DFT results

compound; space group; system; functional; remark; theoretical smallest valence-to-conduction band gap at the same k-point [eV]; experiment
Ti2SSe3; P3m1; at the lattice parameters of Mo2SSe3; optB88-vdW; doubtful: the gap is so narrow that the bands may be crossed or inverted; 0.289; -
alpha-Si3N4; P31c; -3% [1-100] uniaxial strain; GGA-PBEsol; -; 4.724; unstrained Si3N4 (P31c): optical gap 5.6 eV (powder, diffuse reflectance edge)
WS2; P6_3/mmc; -1.5% [1-100] uniaxial strain; DFT-LDA; -; 1.890; unstrained WS2 (P63/mmc): smallest direct gap 1.98 eV (300 K, A exciton transition energy, exciton binding not added)
Ge2CO6; C2; biaxially strained by -0.8% in the (001) plane; HSE06@PBE; -; 5.840; -
RbLi3O2; P-3m1; -; DFT-LDA; -; 1.859; -
InBGaAl2P5; R3m; -; HSEsol; -; 0.882; -
InAlAsP; Pmm2; -3% biaxial strain in the (001) plane; GGA-PBEsol; -; 1.077; -
HgZnS2; P3m1; +2% uniaxial deformation along [11-20], cell otherwise fixed; GGA-PBE; doubtful: the gap is so narrow that the bands may be crossed or inverted; 0.097; -
WMo3SeTe7; P3m1; biaxially strained by -1.5% in the (0001) plane; rev-vdW-DF2; -; 0.702; -
Ge3Cl8; P2_1/c; +1.6% uniaxial deformation along [010], cell otherwise fixed; DFT-LDA; -; 1.462; -
zinkosite (ZnSO4); -; +0.8% [010] uniaxial strain; HSE06@PBE; -; 6.241; -
Al2SeS; Pmn2_1; -; PBE+D3(BJ); -; 1.769; -
Ti2Pt2S7Se; Cm; -; GGA-PBE; -; 0.669; -
TiSnS4; P3m1; at the lattice parameters of ZrSnS4; HSE06 hybrid DFT; -; 1.288; -
Ba2AlNbO6; P4/mmm; -; GGA-PBE; -; 0.825; -
GeSi3O8; C2/m; -0.8% biaxial strain in the (001) plane; HSE06@PBE; -; 6.090; -